Calculated properties

At the DFT (PBE) level, the Cs-Ba-Pt-Au compound CsBa4Pt4Au (space group Cm) shows a mean atomic volume of 33.0 A^3/atom. At the DFT (r2SCAN) level, PtAg (space group Fd-3m) shows a mean atomic volume of 16.0 A^3/atom. According to DFT (PBE), thallium monosulfide (space group Fm-3m) has a mean atomic volume of 25.1 A^3/atom. As measured, TlS (I4/mcm) has a volume of 25.76 Å³/atom (diffraction). At the r²SCAN+rVV10 level, beryllium hydroxide (space group P212121) shows a mean atomic volume of 7.3 A^3/atom. In experiments on it, the volume is 7.36 Å³/atom (5 K, diffraction). At the r²SCAN+rVV10 level, Cu2BeSiS4 (space group Pnma) shows a mean atomic volume of 16.9 A^3/atom. At the DFT (r2SCAN) level, magnesium osmium hydride (Mg2OsH6) (space group P-3m1) shows a mean atomic volume of 10.6 A^3/atom. According to DFT (r2SCAN), the Ca-Pt-Cd compound CaPtCd (space group Pnma) has a mean atomic volume of 22.1 A^3/atom. According to r²SCAN+rVV10, cesium cerium arsenide (CsCe2As3) (space group P-3m1) has a mean atomic volume of 31.2 A^3/atom. According to r²SCAN+rVV10, potassium palladium(II) chloride (space group P4/mmm) has a mean atomic volume of 28.1 A^3/atom. As measured, it has a volume of 28.77 Å³/atom (diffraction). At the r²SCAN+rVV10 level, LaSbTe (space group I4/mmm) shows a mean atomic volume of 31.1 A^3/atom. At the DFT (PBE) level, the Sr-Ir compound SrIr2 (space group Fd-3m) shows a mean atomic volume of 19.4 A^3/atom. At the r²SCAN+rVV10 level, vanadyl trifluoride (space group Cc) shows a mean atomic volume of 11.9 A^3/atom. As measured, VOF3 (P21/c) has a volume of 13.02 Å³/atom (183 K, diffraction). According to DFT (r2SCAN), the Ac-Pd-Ga compound AcPd2Ga3 (space group P6/mmm) has a mean atomic volume of 19.2 A^3/atom. According to r²SCAN+rVV10, pyrochlore TlTaO3 has a mean atomic volume of 15.0 A^3/atom. According to DFT (PBE), the Ac-Pt compound AcPt (space group Cmcm) has a mean atomic volume of 28.1 A^3/atom. According to r²SCAN+rVV10, lithium vanadium fluoride (LiVF6) (space group R-3) has a mean atomic volume of 11.3 A^3/atom. According to r²SCAN+rVV10, Al4Hf3S12 (space group C2/m) has a mean atomic volume of 22.4 A^3/atom. According to DFT (r2SCAN), the La-Y-Cu compound LaYCu4 (space group Immm) has a mean atomic volume of 19.4 A^3/atom. According to DFT (r2SCAN), sodium dysprosium chloride (Na7Dy3Cl16) (space group P-1) has a mean atomic volume of 26.9 A^3/atom. At the DFT (r2SCAN) level, calcium magnesium sulfide (CaMgS2) (space group Fd-3m) shows a mean atomic volume of 20.2 A^3/atom. At the DFT (r2SCAN) level, the Na-Pt-Au-Pb compound Na3PtAu11Pb3 (space group P3m1) shows a mean atomic volume of 20.6 A^3/atom. At the DFT-LDA level, ScRh3V4O16 (space group C2/m) shows a mean atomic volume of 11.7 A^3/atom. According to DFT (r2SCAN), the Ba-Pt compound BaPt3 (space group I41/amd) has a mean atomic volume of 22.2 A^3/atom. According to r²SCAN+rVV10, the Ba-Pd compound BaPd (space group Fm-3m) has a mean atomic volume of 32.4 A^3/atom.